## γ-cuprous iodide
PET-MAD (a learned potential that was trained on r2SCAN), at its own relaxed structure and not DFT's results
average volume per atom: 27.1 Å3/atom
expt.: volume 27.74 Å³/atom (diffraction)

## rutile ferrous fluoride
r2SCAN0 results
average volume per atom: 12.0 Å3/atom
expt.: volume 12.16 Å³/atom (diffraction)

## LaRu4Sb12 (space group Im-3)
PBEsol, at 300 K with vibrations, on the crystal relaxed again in that results
average volume per atom: 23.6 Å3/atom

## mullite-type BiMn₂O₅
B3LYP results
average volume per atom: 12.0 Å3/atom
expt.: volume 11.59 Å³/atom (diffraction)

## wurtzite beryllia
vdW-DF3-opt2 results
average volume per atom: 6.9 Å3/atom
expt.: volume 6.90 Å³/atom (diffraction)

## monoclinic RbAuI₃ (space group C2/m)
AM05 results
average volume per atom: 42.5 Å3/atom
expt.: volume 40.85 Å³/atom (295 K, diffraction)

## orthorhombic CsGeB₃O₇ (space group Pna2₁)
vdW-DF2 results
average volume per atom: 14.5 Å3/atom
expt.: volume 13.69 Å³/atom (293 K, diffraction)

## tetragonal Hf₂Au (space group I4/mmm)
RPBE results
average volume per atom: 21.1 Å3/atom
expt.: volume 20.19 Å³/atom (diffraction)